Calculated properties

Ba2CdWO6 (space group Fm-3m), on the lattice of Ba2MnWO6
functional: HSE06
computed direct band gap: 4.243 eV

CuPbSeF (space group #129)
functional: GW (G0W0@HSE06)
computed E_gap: 1.5 eV

InHg2AgSe4 (space group #1)
functional: PET-MAD-S 1.6 (machine-learned potential)
formation energy from the elements: -0.4 eV/atom

Pd3BaGe (space group #74)
functional: PET-OMat-S (machine-learned potential)
formation energy from the elements: -0.6 eV/atom

W5Ta4Cu (space group #123)
functional: r2SCAN
DOS within ~0.2 eV of E_F: 0.566 states/eV per atom

HgAgSI (space group #51), ε_biax = +0.8% in the (001) plane
functional: evGW0@r2SCAN
computed E_gap: 2.5 eV

AuCo7 (space group #225)
functional: r2SCAN
formation energy from the elements: 0.1 eV/atom

YRuF6 (space group #166)
functional: WC
magnetization M: 0.1 μB per atom

La2Te2S (space group R-3m), +1.5% biaxial strain in the (0001) plane
functional: r2SCAN+D4
hole effective mass m_h* harmonically averaged over directions: 1.487 m0
energy relative to the unstrained structure: 3.042 meV atom⁻¹
mean in-plane normal stress in the tension-positive convention: 0.902 GPa

Co10WNb (space group #149), at 1.5 gigapascals
functional: optPBE-vdW
atomic volume: 12 Å3/atom

half-Heusler titanium nickel stannide
functional: SevenNet-0 (machine-learned potential)
polycrystalline P-wave velocity: 4.885 km/s
transverse acoustic velocity v_T in polycrystalline form: 2.216 km/s
elastic Debye temperature θ_D: 286.3 K
measured: Debye temperature 417 K (calorimetric, low-temperature specific heat)

Pd3CoTi2Ge3 (space group #38)
functional: PBEsol
atomic volume: 15 Å3/atom

TiV2CrN4 (space group P2/m)
functional: PBEsol
lattice parameter along the a axis: 5.006 angstrom
length of lattice vector b: 2.916 angstrom
lattice constant c: 5.048 angstrom
mass density: 6.171 g/cc
mean nearest-neighbour (NN) spacing: 2.048 angstrom

Ag3Sb2 (space group #72)
functional: BEEF-vdW
remark: doubtful: it includes the strain energy of another functional's geometry
formation energy from the elements: 0.1 eV/atom

PdPt2Si4 (space group R-3m), -0.8% biaxial strain in the (0001) plane
functional: v2-sregTM
DOS within ~0.2 eV of E_F: 0.332 states/eV per atom

CuUKSe3 (space group #63)
functional: LDA
magnetization M: 0.3 μB per atom

C22H24Se4 (space group P-1), on the lattice of C22H24S4
functional: HSE06+D3(BJ)
remark: doubtful
electron band mass: 5.99 m0

PtRh2In6 (space group #164)
functional: SevenNet-0 (machine-learned potential)
atomic volume: 22 Å3/atom

C12H4F4Cl2Se2 (space group #2)
functional: DD-RSH-CAM
computed E_gap: 4.1 eV

AlGa5N2As4 (space group #8)
functional: LDA
DOS within ~0.4 eV of E_F: 0.039 states/eV per atom

WTi2Mo2C5 (space group R3m)
functional: PET-OMat-S (machine-learned potential)
lowest zone-center optical phonon frequency (negative if imaginary): -36.00 cm-1

Mn2Mo3V4 (space group #164), at 8 gigapascals
functional: r2SCAN
atomic volume: 13 Å3/atom

Au3V (space group #221), spin-parallel state
functional: PBEsol
magnetization M: 0.9 μB per atom

HgAsN (space group #156)
functional: r2SCAN
formation energy from the elements: 0.5 eV/atom

Al5AgW2Nb (space group #5), ε_biax = -0.5% in the (100) plane
functional: PBEsol
remark: doubtful: it relaxed to a cell whose proportions differ from the given one's by over 8%
DOS within ~0.2 eV of E_F: 0.543 states/eV per atom
energy relative to the unstrained structure: 0.448 meV atom⁻¹
mean in-plane normal stress in the tension-positive convention: -0.892 GPa

BiMn2Na3O6 (space group #5)
functional: HSE06
computed direct band gap: 2.439 eV
maximum local spin moment: 3.750 μ_B

AlGa3N2As2 (space group #6)
functional: r2SCAN
reflectance at 589 nm: 29.14 %
589 nm refractive index: 3.324
589 nm extinction coefficient: 0.263
193 nm refractive index: 1.974
193 nm extinction coefficient: 2.500

PdGeS (space group #29), +1.5% biaxial (010) strain at constant perpendicular cell length
functional: HSE06
computed direct band gap: 0.806 eV
median of the optical transition energies: 2.829 eV
energy relative to the unstrained structure: 6.791 meV atom⁻¹
mean in-plane normal stress in the tension-positive convention: 4.194 GPa

C8H18N2Te4 (space group C2/m), at 2 GPa
functional: rVV10
remark: without LO-TO splitting
highest Γ-point phonon frequency: 3050 cm-1

Co3Al2B2 (space group Cmmm)
functional: HISS
computed E_gap: 0.0 eV

Bi2Zn2Mg (space group #164)
functional: HSE12s
DOS within ~0.2 eV of E_F: 0.160 states/eV per atom

delafossite PdCoO2 (space group R-3m), +1% uniaxial strain along [0001]
functional: HSE06
computed E_gap: 0.0 eV
measured: unstrained PdCoO2 (R-3m): band gap 0 eV (a metal, no gap)